La5CoSn (P4/mmm, no. 123), (001) in-plane biaxial strain of -1.2%
functional: PBEsol
atomic volume: 27.6 Å^3/atom

B6Bi (R-3m, no. 166)
functional: optB88-vdW
atomic volume: 10.9 Å^3/atom

SrO2 (I4/mmm, no. 139), under uniaxial strain of -1% in the [100] direction
functional: HSE06
atomic volume: 13.9 Å^3/atom
experimental value: unstrained SrO2 (I4/mmm): volume = 13.76 Å³/atom (diffraction)

Ga2F3 (C2/m, no. 12)
functional: PBEsol
atomic volume: 14.2 Å^3/atom

Li (I4/mmm, no. 139)
functional: r²SCAN
atomic volume: 21.0 Å^3/atom
experimental value: Li (Im-3m): volume = 21.05 Å³/atom (20 K, diffraction)

Zr2PtNi3In2 (P-4m2, no. 115)
functional: vdW-DF3-opt1
atomic volume: 15.9 Å^3/atom

TiPt2S2Se4 (P3m1, no. 156)
functional: r2SCAN+D3(BJ)
atomic volume: 20.7 Å^3/atom

SrPt2GaAl (I-4m2, no. 119)
functional: MACE-MPA-0 (machine-learned potential)
atomic volume: 20.4 Å^3/atom

SbAs3Se6 (P21/m, no. 11)
functional: rev-vdW-DF2
atomic volume: 25.3 Å^3/atom

AgTlMnTe2 (F222, no. 22), pressurized to 1.5 GPa
functional: MACE-MPA-0 (machine-learned potential)
atomic volume: 27.9 Å^3/atom

In6O (R-3m, no. 166)
functional: PBEsol
atomic volume: 30.4 Å^3/atom

MgAu2Al (Fm-3m, no. 225)
functional: r²SCAN
atomic volume: 16.6 Å^3/atom

Ti2RuNi2Si5 (P4/mmm, no. 123)
functional: r²SCAN
atomic volume: 12.7 Å^3/atom

H4FeO2Br2 (C2/m, no. 12), FM configuration
functional: PBEsol
atomic volume: 13.4 Å^3/atom

MgGa2GeN4 (Pmm2, no. 25)
functional: PBEsol
atomic volume: 11.6 Å^3/atom

HfZrO4 (P-4m2), -1.2% biaxial strain in the (001) plane
functional: PET-OMat-S (machine-learned potential)
atomic volume: 11.2 Å^3/atom